DFT results

When a neutral missing Rb atom in Cl2F2RbSc in P4/mmm (pure-element reservoirs, 24-atom supercell) is calculated with LDA (remark: doubtful: it includes the strain energy of another functional's geometry), the E_f is 5.66 eV.

When Na2PdSe2 in Cmc21 is calculated with HSE06, the computed electronic band gap is 1.60 eV.

We ran r2SCAN+rVV10 on C substituting for N (next to 1 Zr) in Ba2ZrTiN4 in P4mm (1 in 16) (remark: doubtful) and found that its net magnetic moment of the simulation cell (spin only) is 1 μB.

When P substituting for Se (site 2 of 2) in Cu2Al2Se3Te in C2 (1 in 12) is calculated with r2SCAN, the substitution energy E_sub is 1.20 eV.

We ran PBEsol on a (10-10)-oriented Ca3Ga3Ge2Rh surface in P-62m (5.9 Å slab) and found that its density of states within about 0.2 eV of the Fermi energy is 1.006 states/eV per atom.

We ran LDA on AlO2Rb in I-42d and found that its computed electronic band gap is 3.76 eV.

When neutral antisite Au on the Sb sublattice (site 3 of 3) in Au5Sb3 in Pmm2 (32-atom supercell) is calculated with PBEsol (remark: doubtful), the density of states within about 0.4 eV of the Fermi energy is 0.352 states/eV per atom.

When a (010)-oriented CdCu2GeS3Te surface in Cm (11.9 Å slab) is calculated with HISS+SOC, the computed electronic band gap is 2.38 eV.

When AlCuV in I4mm is calculated with PBEsol, the density of states within about 0.4 eV of the Fermi energy is 0.552 states/eV per atom.

We ran r2SCAN+D3(BJ) on Cl replacing O (site 4 of 4) in Cs2O13V5 in I4mm (1/26 substitution) and found that its net magnetic moment of the simulation cell (spin only) is 3 μB and its maximum local spin moment is 0.750 μB.

When a neutral H interstitial in TaS2H in R3m (28-atom cell) is calculated with HSE06+D3(BJ), the computed widest DOS gap near the Fermi level EF is 2.131 eV and the computed E_gap (HOMO-LUMO) is 0.000 eV.

When a neutral H interstitial in SrAlSi2 in P-3m1 (32-atom cell, from the pure elements) is calculated with HSE06 (remark: doubtful: it includes the strain energy of another functional's geometry), the E_f is 0.10 eV.

We ran r2SCAN on P substituting for O in Ti4Cu2O in Fd-3m (1 in 4) and found that its substitution energy E_sub is 4.51 eV.

We ran r2SCAN on a neutral missing Rh atom (next to 12 Rh) in MoRh7 in Fm-3m (32-atom supercell) and found that its density of states within about 0.4 eV of the Fermi energy is 1.109 states/eV per atom.

When NbCo2Ga in Fm-3m is calculated with BEEF-vdW, the magnetization M is 0.50 μ_B/atom. In experiments on it, the saturation moment per atom is 0.3475 μB.

We ran PBEsol on Co replacing Ni in Cu3Ni in I4/mmm (1/8 substitution) and found that its density of states within about 0.4 eV of the Fermi energy is 0.686 states/eV per atom, its spin polarization near EF is -13.45 % and its maximum local spin moment is 1.348 μB.

When a (100)-oriented matlockite-type BaClF surface (8.7 Å slab) is calculated with HSE06, the computed lowest direct bandgap is 6.243 eV.

We ran HISS on a (010)-oriented monoclinic Ba2BiO6Sb surface (9.0 Å slab) and found that its computed lowest direct bandgap is 2.028 eV.

We ran LDA on ilmenite-type NiO3Ti (remark: not the ground state) and found that its maximum local spin moment is 1.485 μB. As measured, NiO3Ti (R-3) has an ordered moment of 2.2 μB (trigonal, for Ni, 4.2 K).

When CrCu7 in Fm-3m is calculated with PBEsol+DMFT, the highest long-lived on-site d-electron moment in the paramagnetic (PM) phase is 4.022 μB and the max. instantaneous d moment is 4.148 μB.

When Sn substituting for Ta in TaMoN in P4/nmm (1 in 8) is calculated with WC (remark: doubtful: it includes the strain energy of another functional's geometry), the substitution energy E_sub is 4.69 eV.

When Co2CuTi2 in P4/mbm is calculated with r2SCAN, the unit-cell edge length a is 6.733 Å, the cell length c is 2.857 Å, the crystal density is 7.106 g/cc, the mean nearest-neighbour distance is 2.426 Å and the minimum nearest-neighbour distance is 2.379 Å.

When Cu substituting for Pd (next to 4 Ca and 8 Pd) in CaTaPd6 in P4/mmm (1 in 24) is calculated with HSE06 (remark: doubtful), the density of states within about 0.4 eV of the Fermi energy is 0.145 states/eV per atom.

We ran HSE06 on BaCdS2 in Pnma and found that its computed widest DOS gap near the Fermi level EF is 2.806 eV and its computed E_gap (HOMO-LUMO) is 2.806 eV.